Computed values

ZrSe2 in P63mc, sheet, 3 layers / rev-vdW-DF2 / calculated band gap 0.2 eV; vs expt.: ZrSe2 (P-3m1): band gap 1.1 eV (film, doped, 1 layer, 300 K, ARPES)
Y-Cu-Zn compound Y3CuZn2 in P4/mmm, no. 123, (101) surface, 13.2 Å thick film / hybrid DFT (HSE06) / calculated band gap 0.0 eV
HfSeTe in P2_1/m, no. 11, isolated sheet, 2-layer-thick film / HSE06+D3(BJ) / calculated band gap 0.4 eV
HfSiC2 in Pmc2_1, no. 26 / DFT-PBEsol (remark: doubtful: the gap is so narrow that the bands may be crossed or inverted) / calculated band gap 0.0 eV
NiPdCuSn in F-43m / WC / calculated band gap 0.0 eV
Al3B2As5(100) slab in Imm2, no. 44, 3.7 Å thick film / HISS / calculated band gap 2.5 eV
Ir-Pd-Ga compound Ir2PdGa3 in P4/mmm, no. 123, (101) surface, 11.2 Å thick film / hybrid DFT (HSE06) / calculated band gap 0.0 eV
Ca2Zn2CuAl in Cmcm / hybrid DFT (HSE06) / calculated band gap 0.0 eV